DFT results

MoSn5 (I4/mcm, #140) by PET-OMat-S (machine-learned potential) -> average volume per atom 24 Å³/atom
HfV2WN2 (P4mm) by r²SCAN -> average volume per atom 12 Å³/atom
Ti2Fe2CoIrIn2 (P-4m2, #115) by GGA-PBEsol -> average volume per atom 14 Å³/atom
HfPdNiAl (P-3m1, #164) by MACE-MPA-0 (machine-learned potential) -> average volume per atom 16 Å³/atom
NaLuS2 (R-3m, #166) by GGA-PBEsol -> average volume per atom 21 Å³/atom [measured: volume = 21.69 Å³/atom (300 K, diffraction)]
Sr4SeSI4 (C2/m, #12) by vdW-DF-C09 -> average volume per atom 36 Å³/atom
HfTi2C2N (P3m1, #156) by GGA-PBEsol -> average volume per atom 10 Å³/atom
Ga7BIn4P8As4 (Fmm2) by PET-OMat-S (machine-learned potential) -> average volume per atom 23 Å³/atom
FePtNi2 (Pm, #6) by EAM (force field) -> average volume per atom 12 Å³/atom
Co4Ni2Al9 (R3, #146) by r²SCAN -> average volume per atom 13 Å³/atom
Mo3Ga3B (Imm2, #44) by SevenNet-0 (machine-learned potential) (remark: doubtful: it relaxed to a cell whose proportions differ from the given one's by over 8%) -> average volume per atom 14 Å³/atom
HfTa5Mo4 (P4/mmm, #123) by r²SCAN -> average volume per atom 17 Å³/atom
FeCo3Ni2 (C2/m) by PET-OMat-S (machine-learned potential) -> average volume per atom 11 Å³/atom
BC2V6 (R-3, #148) by GGA-PBEsol -> average volume per atom 11 Å³/atom
Sr3Pb2Nb4O15 (P3m1, #156) by MACE-MPA-0 (machine-learned potential) -> average volume per atom 14 Å³/atom
TiRh2Ge (I4/mmm, #139) by SG4 -> average volume per atom 14 Å³/atom